Simulation summary

Crystal, Space group, System, Functional, Remark, Result, expt.
W₇V₂, P3̄m1, -, PBEsol, -, density of states N(E) averaged over approximately E_F ± 0.2 eV 0.388 states/eV per atom, -
SnInNi₃S₂, R3̄m, -1.5% equibiaxial strain in (0001), r2SCAN, -, density of states N(E) averaged over approximately E_F ± 0.2 eV 0.431 states/eV per atom; strain energy E_s 3.553 meV atom⁻¹; average in-plane stress (tensile positive) -2.494 GPa, -
CuGeSbSe, R3m, -, OFR2, -, density of states N(E) averaged over approximately E_F ± 0.2 eV 0.119 states/eV per atom, -
B19 PdTi, -, [100] axis strained uniaxially by -2.4%, vdW-DF-cx, -, density of states N(E) averaged over approximately E_F ± 0.2 eV 1.188 states/eV per atom; mean magnitude of the group velocity on the Fermi surface 2.844 10⁵ m/s, -
NiIr₂, P3̄m1, +1.5% equibiaxial strain in (112̄0), PBEsol+SOC, -, density of states N(E) averaged over approximately E_F ± 0.2 eV 1.394 states/eV per atom; mean magnitude of the group velocity on the Fermi surface 3.457 10⁵ m/s, -
CrHfF6, R-3, -, r2SCAN, -, density of states N(E) averaged over approximately E_F ± 0.2 eV 0.535 states/eV per atom; spin polarisation near the Fermi level 100 %; largest local magnetic moment (spin contribution) 3.555 μB, -
Co₂B, I4/mcm, -, PBEsol, -, density of states N(E) averaged over approximately E_F ± 0.2 eV 1.065 states/eV per atom; spin polarisation near the Fermi level -49.65 %; largest local magnetic moment (spin contribution) 0.916 μB, "ordered moment 0.76 μB (tetragonal I4/mcm, for Co, magnetization)"
SnAg₂Cu₃, Amm2, [100] axis strained uniaxially by +3.6%, WC, -, density of states N(E) averaged over approximately E_F ± 0.2 eV 0.283 states/eV per atom, -
V₄W, I4/m, +1% equibiaxial strain in (001), r2SCAN, -, density of states N(E) averaged over approximately E_F ± 0.2 eV 1.353 states/eV per atom; strain energy E_s 3.009 meV atom⁻¹; average in-plane stress (tensile positive) 3.326 GPa, -
1T-TaS₂, -, -, r2SCAN+D3(BJ), -, density of states N(E) averaged over approximately E_F ± 0.2 eV 0.509 states/eV per atom; mean magnitude of the group velocity on the Fermi surface 5.263 10⁵ m/s; total-energy difference E − E_P6̄m2 16.65 meV atom⁻¹, -
Ti, R3̄m, -, PBEsol, -, density of states N(E) averaged over approximately E_F ± 0.2 eV 1.232 states/eV per atom; mean magnitude of the group velocity on the Fermi surface 2.755 10⁵ m/s, -
VSTe, P2/m, -, r2SCAN, -, density of states N(E) averaged over approximately E_F ± 0.2 eV 0.414 states/eV per atom; spin polarisation near the Fermi level 78.15 %; largest local magnetic moment (spin contribution) 1.488 μB, -
Ni₂Au₂W, C2/m, lattice fixed to that of WPt₂Ni₂, PBEsol, -, density of states N(E) averaged over approximately E_F ± 0.2 eV 0.609 states/eV per atom, -
PtCu3Al4, Im-3m, -, LDA, -, density of states N(E) averaged over approximately E_F ± 0.2 eV 0.203 states/eV per atom, -
Cu₇W, Fm3̄m, -, mBEEF, "doubtful: a missing or small moment may come from starting with too little spin, or none", density of states N(E) averaged over approximately E_F ± 0.2 eV 0.985 states/eV per atom, -
Al₅CuRh₄, P4/mmm, -1.2% equibiaxial strain in (001), HSE06, doubtful, density of states N(E) averaged over approximately E_F ± 0.2 eV 0.149 states/eV per atom, -
Zn2SnSSe2, Imm2, -, optB88-vdW, -, density of states N(E) averaged over approximately E_F ± 0.2 eV 0.207 states/eV per atom, -
ScSi2, I41/amd, -, HSEsol, -, density of states N(E) averaged over approximately E_F ± 0.2 eV 0.302 states/eV per atom, -
SnGePb₄, Cm, [010] axis strained uniaxially by -1%, PBEsol, -, density of states N(E) averaged over approximately E_F ± 0.2 eV 0.223 states/eV per atom; strain energy E_s 0.358 meV atom⁻¹; uniaxial tensile stress (negative in compression) -0.300 GPa, -
Nb₅Se₂, I4/mmm, -, rev-vdW-DF2, -, density of states N(E) averaged over approximately E_F ± 0.2 eV 0.778 states/eV per atom, -
NbTi₄N₅, I4/mmm, lattice fixed to that of Ti₄CrN₅, r2SCAN, -, density of states N(E) averaged over approximately E_F ± 0.2 eV 0.387 states/eV per atom, -
SrP, C2/m, -, optPBE-vdW, "doubtful: the average over energy may be far from the value at the Fermi level itself, and can even change the other way", density of states N(E) averaged over approximately E_F ± 0.2 eV 0.545 states/eV per atom, -
ZnPt₄Fe, P4/mmm, -1.5% equibiaxial strain in (001), LDA, -, density of states N(E) averaged over approximately E_F ± 0.2 eV 0.655 states/eV per atom; spin polarisation near the Fermi level -1.35 %; largest local magnetic moment (spin contribution) 2.782 μB; orbital contribution to the magnetic moment of the most magnetic element 0.046 μB; average in-plane stress (tensile positive) -5.415 GPa, -
RhIrFe₄Si₂, P4̄m2, -, PBEsol, -, density of states N(E) averaged over approximately E_F ± 0.2 eV 0.478 states/eV per atom; spin polarisation near the Fermi level -6.78 %; largest local magnetic moment (spin contribution) 2.806 μB, -
Sn₃AgAu₃, Cm, -, PBEsol, -, density of states N(E) averaged over approximately E_F ± 0.2 eV 0.362 states/eV per atom, -
Bi₂HfAgTe₄, P2/m, under 2 GPa, PBEsol, -, density of states N(E) averaged over approximately E_F ± 0.2 eV 0.814 states/eV per atom, -
CrB, Cmcm, +4.5% shear strain between [001] and [010], MS-PBEl, -, density of states N(E) averaged over approximately E_F ± 0.2 eV 0.598 states/eV per atom; mean magnitude of the group velocity on the Fermi surface 3.625 10⁵ m/s; strain energy E_s 11.91 meV atom⁻¹; τ 10.26 GPa, -
NiCo₆Ru, P4/mmm, -, SOGGA, -, density of states N(E) averaged over approximately E_F ± 0.2 eV 1.356 states/eV per atom; spin polarisation near the Fermi level -24.44 %; largest local magnetic moment (spin contribution) 1.597 μB, -
WPt2Se3Te3, Cm, at 4 GPa, HISS, -, density of states N(E) averaged over approximately E_F ± 0.2 eV 0.379 states/eV per atom, -
NiCu2Sn4, R-3m, -3% biaxial strain in the (0001) plane, r2SCAN, -, density of states N(E) averaged over approximately E_F ± 0.2 eV 0.374 states/eV per atom; strain energy E_s 18.36 meV atom⁻¹; average in-plane stress (tensile positive) -5.112 GPa, -
NiPtCo₂N, P4/mmm, under 10 GPa, WC, -, density of states N(E) averaged over approximately E_F ± 0.2 eV 1.152 states/eV per atom; spin polarisation near the Fermi level -56.80 %; largest local magnetic moment (spin contribution) 1.442 μB, -
AlIn₂Sb₃, I4/mmm, [110] axis strained uniaxially by +1.5%, PBEsol, -, density of states N(E) averaged over approximately E_F ± 0.2 eV 0.586 states/eV per atom; strain energy E_s 1.916 meV atom⁻¹; uniaxial tensile stress (negative in compression) 1.469 GPa, -